DFT results

C₅Si₃TiW (P3m1), -1.6% [112̄0] uniaxial strain; DFT (PBEsol) (remark: without LO-TO splitting); ω_max(Γ): 823 cm^-1
C₂Fe₂La (I4/mmm); HSE06 hybrid DFT; density of states N(E) averaged over approximately EF ± 0.2 eV: 0.329 states/eV per atom; G_Hill: 98.70 GPa; Young's modulus (Voigt–Reuss–Hill average): 249.4 GPa; C11: 407.1 GPa; C12: 92.94 GPa; C13: 99.12 GPa
NaCeSe2 (R-3m); HSE06 hybrid DFT; enthalpy of formation: -2.13 eV per atom
Co₆Sc₃TiZr₂ (Cmmm); r2SCAN meta-GGA (remark: doubtful); distance from Ti to its farthest first-shell neighbor: 2.673 Å
MgSc₂Sn (P4/mmm); r2SCAN meta-GGA; enthalpy of formation: -0.46 eV per atom
NiPt₂Ru₅ (I4/mmm); WC; calculated Eg: 0.00 eV
Hf3SnSe8 (P2); PBEsol+D3(BJ)-ATM; enthalpy of formation: -0.92 eV per atom
O₆Sc₂Sr₃ (I4/mmm), +1.2% isotropic strain within the (001) plane; SevenNet-l3i5 (machine-learned potential); strain energy: 2.763 meV atom⁻¹; half-trace of the in-plane stress tensor (compression negative): 2.359 GPa
CdMg₂Se₅Zn₂ (I4̄m2), constrained to the Mg₂CdZn₂S₅ lattice; r2SCAN meta-GGA; average nearest-neighbour interatomic distance: 2.406 Å; average nearest-neighbor distance at the 4-coordinate Se site: 2.424 Å
F₃O₃Rb₃W (R3), [11̄00]–[112̄0] shear strain: +1.5%; r2SCAN meta-GGA (remark: without LO-TO splitting); ω_max(Γ): 919 cm^-1
K2NaLiZn2Se4 (C222); DFT (PBEsol); θD^el: 202.4 K
hexagonal CrSi₂, -1.5% isotropic strain within the (0001) plane; DFT-LDA; average volume per atom: 11.1 Å^3/atom; vs measured: unstrained CrSi2 (P6422): volume 12.02 Å³/atom (diffraction)
Mg₂S₄SeZn₃ (Imm2); r2SCAN meta-GGA; conduction-band effective mass: 0.21 m0
AlF₅Mn (Immm), +0.8% isotropic strain within the (100) plane; r2SCAN meta-GGA; lowest zone-centre optic mode frequency (negative when imaginary): 53.41 cm^-1
SSeSr₆Te₄ (C2/m); HSE06 hybrid DFT; calculated Eg: 2.48 eV
AlZr₅ (Cmmm); DFT (PBEsol); enthalpy of formation: -0.19 eV per atom
AgBaFSe (P4/nmm), +3% [100] uniaxial strain; DFT (PBEsol); strain energy: 4.256 meV atom⁻¹; longitudinal stress in uniaxial tension (+) or compression (−): 2.114 GPa
GaHfZn (Imma), constrained to the HfGaAl lattice; HISS; calculated Eg: 0.00 eV
S₂Se₄Zr₃ (P3̄m1); DFT-LDA; average volume per atom: 22.9 Å^3/atom
CdCl₆CsTl (P312); optB88-vdW (remark: doubtful: it includes the strain energy of another functional's geometry); enthalpy of formation: -1.32 eV per atom
TiNbSi4C6 (Pmm2); r2SCAN-L; density of states N(E) averaged over approximately EF ± 0.4 eV: 0.212 states/eV per atom
Ag₄BrCl₃ (I4̄2m), uniaxially strained by +1.5% along [001], zero transverse strain; DFT (PBEsol) (remark: doubtful); ⟨ε∞⟩: 4.364; polarization-averaged long-wavelength refractive index: 2.089
epsilon-InSe (P-6m2), +1.2% biaxial strain in the (0001) plane; r2SCAN+D3(BJ) (remark: without LO-TO splitting); ω_max(Γ): 224 cm^-1; vs measured: unstrained InSe (P-6m2): highest zone-centre phonon 226 cm⁻¹ (Raman scattering)
AlRu₃Ti₂ (Cmmm); SevenNet-l3i5 (machine-learned potential); average volume per atom: 14.3 Å^3/atom
Co₃GaSc₂ (R3̄m); DFT-LDA; enthalpy of formation: -0.48 eV per atom
Co₃P₄RuY₂ (C222); DFT (PBEsol); enthalpy of formation: -1.11 eV per atom
BSe (R3̄m), +1.6% biaxial strain in (0001), no Poisson relaxation; DFT-LDA; strain energy: 6.895 meV atom⁻¹; half-trace of the in-plane stress tensor (compression negative): 4.446 GPa
ScTaN2O (Pmc21); MN12-SX; calculated Eg: 2.57 eV
Nb2Al (I4/mmm); PBEsol+SOC; calculated Eg: 0.00 eV; vs measured: Nb2Al (phase not stated): band gap 0 eV (metallic, no gap)
AsCsRb₂ (Fm3̄m); HSE12s; average volume per atom: 39.5 Å^3/atom
Au₃CuMn₂ (P4/mmm); HSEsol (remark: doubtful: it relaxed to a cell whose proportions differ from the given one's by over 8%); magnetization M: 0.00 μ_B/atom
AsF₂O₆PSe (P3); SevenNet-l3i5+D3(BJ) (machine-learned potential); enthalpy of formation: -1.42 eV per atom